- AuAl (100) surface (I4/mcm), slab thickness = 13.1 Å: HSE work function 4.08 eV
- Ni₈In (I4/mmm): PET-OMat-S (machine-learned potential) lowest zone-center optical phonon frequency (negative if imaginary) 130.6 cm^-1
- TiPd₆Bi (P4/mmm), V(Bi)[0] center, cell size N_atoms = 32: r²SCAN mean outward displacement of first-shell atoms from the defect site -0.060 Å, maximum change in position of a host atom 0.108 Å
- ordered W₀.₇₅Mo₀.₂₅O₃ (Pmm2), Nb(W) center (site 2 of 2), site fraction 1/6: r²SCAN computed max. energy gap near EF 0.960 eV, computed HOMO-LUMO energy gap ΔEHL 0.000 eV
- CdGeN2 (Pna21), (010) surface, 6.9 Å film: r²SCAN E_vac − E_VBM 5.85 eV
- ordered Pt₂Ge₀.₂Si₀.₈ (P1̄), Sn(Si) center (site 2 of 2), site fraction 1/8: r²SCAN DOS within ~0.4 eV of EF 0.213 states/eV per atom
- ZrW₂Mo₃N₆ (P312): MACE-MPA-0 (machine-learned potential) mean atomic volume 10.4 Å3/atom
- AgTl₂AsSe₄ (P1), As(Se)[0] center (site 3 of 4), 32-atom supercell, referenced to the pure elements: HSE (remark: doubtful: it includes the strain energy of another functional's geometry) energy of formation 1.13 eV
- VTaO₄ (001) surface (P2₁/c), slab thickness = 7.5 Å: r2SCAN+D3(BJ) net spin moment 0.33 μB/atom
- MgSc₂Hf (P4/mmm), Mg(Sc)[0] center, 48-atom supercell, referenced to the pure elements: r²SCAN energy of formation 0.10 eV
- Hf₃PdNi₂Al₃ (101̄0) surface (P6̄2m), slab thickness = 6.0 Å: PET-OMat-S (machine-learned potential) specific surface energy 2.04 J m-2
- Pd₅SnTe₂ (I4/mmm): PBEsol+DMFT long-time d-shell moment in the paramagnet (maximum over sites) 0.016 μ_B, max. d-shell μ_inst 0.723 μ_B, m*/m_band 1.026
- anatase TiO₂ (101) surface (I4₁/amd), slab thickness = 7.0 Å: HSE computed bandgap 4.47 eV [expt.: bulk TiO2 (I41/amd): optical gap = 3.2 eV (the edge, not the first allowed direct transition, at room temperature, by optical absorption)]
- CoNi₅ (010) surface (Cmmm), slab thickness = 10.4 Å: r²SCAN DOS within ~0.2 eV of EF 1.084 states/eV per atom, spin polarization around the Fermi energy -79.18 %, maximum local spin moment 2.074 μ_B
- ordered W₀.₄Mo₀.₆ (110) surface (I4/mmm), slab thickness = 4.4 Å: EAM (force field) specific surface energy 2.33 J m-2
- Fe₃CoRh₄As₈ (Cm): r²SCAN average distance between Co and its 10 nearest neighbours 2.638 Å, average distance between Fe and its 10 nearest neighbours 2.627 Å
- MoReS₂Te₂ (P3m1), Bi(Re) center (site 1 of 2), site fraction 1/6: MACE-MPA-0 (machine-learned potential) (remark: doubtful: it includes the strain energy of another functional's geometry) energy of substitution 1.83 eV
- FeRhPd (110) surface (P4/nmm), slab thickness = 5.7 Å: HSE (remark: doubtful) work function 4.62 eV
- delta′-NbN (P6₃/mmc), Ga(Nb) center, site fraction 1/24: r2SCAN+rVV10 energy of substitution 4.08 eV
- InGa3Al3Sb7 (P1), neutral Al vacancy (site 3 of 3), 28-atom cell, from the pure elements: r²SCAN (remark: doubtful) energy of formation 2.72 eV
- FeCoSn₄ (100) surface (I422), slab thickness = 9.5 Å: GGA-PBEsol DOS within ~0.2 eV of EF 0.889 states/eV per atom, spin polarization around the Fermi energy -31.85 %, maximum local spin moment 1.908 μ_B
- Mn₂HfZr₂S₈ (C2/m): r²SCAN ΔEf -1.57 eV/atom
- ZrRuIrAl (F4̄3m): GGA-PBEsol computed HOMO-LUMO energy gap ΔEHL 0.068 eV
- Ag3In (Fmmm): GGA-PBEsol (remark: doubtful) DOS within ~0.4 eV of EF 0.320 states/eV per atom